Calculated properties

Compound & Space group & System & Functional & Remark & Result & expt. \\
\hline
TiMoC (titanium molybdenum carbide) & P3m1 & uniaxial strain ε = -0.5% along [0001] & MACE-MPA-0 (machine-learned potential) & - & volume 12.3 Å³/atom & - \\
HfN (hafnium nitride) & P6$_{3}$mc & - & LDA & - & formation energy -1.64 eV/atom & HfN (cubic, Fm-3m): formation enthalpy -373.6 kJ/mol (298 K) \\
ZnCdSiTe$_{4}$ & Aem2 & - & LDA & - & calculated band gap 1.34 eV & - \\
Li$_{8}$VO$_{6}$ (lithium vanadium oxide) & R$\bar{3}$ & - & PBE+U & doubtful & density of states within about 0.4 eV of the Fermi level 0.178 states/eV per atom; spin polarisation near the Fermi level 100 % & - \\
NiAs-type MnSe & P6$_{3}$/mmc & - & r2SCAN & - & lowest optical phonon at the zone centre (negative if imaginary) 93.14 cm⁻¹ & - \\
HfFe6Ga6 & Immm & +3% biaxial strain in the (001) plane & LDA & - & net magnetic moment 0.75 μB/atom & - \\
Bi$_{4}$Ti$_{3}$O$_{12}$ (bismuth titanium oxide) & C2/m & biaxial ε$_{∥}$ = +0.8%, (001) plane & LDA & - & hole mass (harmonic mean over directions) 1.690 m_e & - \\
perovskite-type TaRbO$_{3}$ & - & - & MACE-MPA-0 (machine-learned potential) & - & volume 13.5 Å³/atom & TaRbO3 (C2/m): volume 16.53 Å³/atom (diffraction) \\